First-principles data

compound, space group, system, method, remark, result, experiment
InGa2As2Sb, Imm2, -, PET-OMat-S (machine-learned potential), -, volume 27.7 Å³/atom, -
hexagonal gallium niobium carbide GaNbC2, "P6_3mc, #186", -, RPBE, doubtful: it includes the strain energy of another functional's geometry, formation energy 0.29 eV/atom, -
tetragonal molybdenum monoarsenide (MoAs), "I4_1md, #109", (001) in-plane biaxial strain of -1%, DFT-PBE, -, "density of states within about 0.2 eV of the Fermi level 0.717 states/eV per atom; mean Fermi velocity 3.282 10⁵ m/s; energy relative to the unstrained cell 3.093 meV/atom; mean in-plane stress, positive in tension -3.026 GPa", -
monoclinic ordered Zr0.5Ti0.5V2Si6, "P2, #3", applied [100]–[010] shear of +2.25%, TPSS, -, density of states within about 0.4 eV of the Fermi level 0.358 states/eV per atom, -
orthorhombic ordered Hf0.25Zr0.5Ti0.25N, "Pmm2, #25", [100] axis strained uniaxially by +0.75%, DFT-PBE, -, calculated band gap 0.00 eV, -
rhombohedral lanthanum titanium bismuth oxide LaTi2BiO6, "R32, #155", -, revTPSS, doubtful: it includes the strain energy of another functional's geometry, formation energy -2.67 eV/atom, -
fluorite-type lutetium dihydride, "Fm-3m, #225", (110) in-plane biaxial strain of +0.75%, DFT-r2SCAN, -, "density of states within about 0.2 eV of the Fermi level 0.182 states/eV per atom; mean Fermi velocity 7.658 10⁵ m/s; energy relative to the unstrained cell 0.799 meV/atom; mean in-plane stress, positive in tension 1.619 GPa", -
tetragonal calcium titanium manganese oxide Ca2TiMnO6, "P4/mmm, #123", -, PET-OMat-S (machine-learned potential), -, lowest optical phonon at the zone centre (negative if imaginary) -181.4 cm⁻¹, -
orthorhombic scandium zirconium silicide ScZr3Si4, "Imm2, #44", (001) in-plane biaxial strain of +2%, DFT-PBE, -, lattice constant a 3.877 Å; lattice constant b 7.651 Å; lattice constant c 9.874 Å; density 4.886 g/cm³; mean distance to the nearest neighbour 2.615 Å; shortest distance from Sc to its first shell of neighbours 2.732 Å, -
AlBP2, P3m1, -1% biaxial strain in the (0001) plane, HSE06@PBE, -, calculated band gap 1.21 eV, -
monoclinic PtSSe, "C2/m, #12", (001) in-plane biaxial strain of -1.6%, DFT (LDA), -, volume 17.7 Å³/atom, -
monoclinic ordered Cd0.25Zn0.75S0.875Se0.125, "Cm, #8", (010) in-plane biaxial strain of -0.75%, DFT-PBEsol, -, mean electron effective mass 0.15 m_e, -
iron pyrite (FeS2), -, -, DFT-PBEsol, -, volume 12.6 Å³/atom, volume 13.24 Å³/atom (diffraction)
monoclinic ordered Si0.5Sn0.5, "Cm, #8", [010] axis strained uniaxially by +1.5%, DFT-r2SCAN, -, volume 27.1 Å³/atom, -
tetragonal Mn-Pd-Ni compound MnPdNi6, "P4/mmm, #123", -, PET-OMat-S (machine-learned potential), -, volume 11.6 Å³/atom, -
Cu2InGaO4, P-3m1, +1.12% shear strain between [1-100] and [0001], DFT-PBEsol, -, energy relative to the unstrained cell 0.107 meV/atom; shear stress 0.253 GPa, -